| Crystal | Symmetry | Case | lab value | Method | Remark | Result |
|---|---|---|---|---|---|---|
| rhombohedral barium titanium oxide | #160 | at a pressure of 3 GPa | BaTiO3 (R3m) at ambient pressure: volume = 12.83 Å³/atom (diffraction) | rigid-ion Morse (force field) | doubtful | volume 12.6 Å³/atom |
| ordered Ga0.25Al0.75As | #9 | - | Ga0.25Al0.75As (alloy, F-43m): band gap = 2.0 eV (300 K, indirect, Schottky barrier photoresponse) | PBE0@PBE | - | computed band gap 2.71 eV |
| Tl6VNbO8 | #38 | biaxial ε∥ = +1.6%, (001) plane | - | PET-OMAD-S (machine-learned potential) | - | volume 19.8 Å³/atom |
| Ta2Ni2Ga | #127 | - | - | PBE | - | volume 14.6 Å³/atom |
| PtCuAl | #156 | - | - | PBEsol | - | bulk modulus 169 GPa |
| Ba2RuSnO6 | #12 | cell parameters taken from Sr2RuSnO6 | - | r2SCAN | - | density of states within about 0.2 eV of the Fermi level 0.370 states/eV per atom; spin polarisation near the Fermi level -98.78 %; largest spin moment on one atom 1.414 μB |
| Na2Mn2AsSb | P4mm | - | - | PBE0 | - | magnetic moment 0.00 μB/atom |
| ordered CdSe0.5Te0.5 | #160 | - | - | PBE | - | shear modulus (Hill average) 13.75 GPa; Young's modulus (Hill average) 36.95 GPa; energy relative to the P3m1 structure -2.02 meV/atom |
| Li2AgVO4 | P-6m2 | on the lattice of Li2AgNbO4 | - | PBEsol | - | mean distance to the nearest neighbour 1.930 Å; mean distance from the V site to its 5 nearest neighbours 1.916 Å |
| Au6SnSb | #25 | - | - | PBE | - | density 14.56 g/cm³; mean distance from the Au site to its 12 nearest neighbours 3.070 Å |
| Ga3N2P | #156 | biaxial ε∥ = -2%, (0001) plane | - | PBE | - | volume 14.4 Å³/atom |
| tetragonal lead titanium oxide | - | - | highest zone-centre phonon = 794 cm⁻¹ (tetragonal, single crystal, A1(LO3) mode, Raman) | r2SCAN | without LO-TO splitting | highest zone-center phonon 742 cm-1 |
| BiSbSeTe2 | - | isolated sheet | - | TPSS | doubtful | ionization potential 5.24 eV |
| CuCl | Fm-3m | - | - | PBE+D3(BJ) | - | energy relative to the wurtzite structure 119.3 meV/atom |
| La2Co3Cu3 | #47 | biaxial ε∥ = -1.2%, (001) plane | - | LDA | - | energy relative to the unstrained cell 2.498 meV/atom |
| HfTaNb2N4 | #25 | biaxial ε∥ = -0.5%, (001) plane | - | LDA | - | volume 10.4 Å³/atom |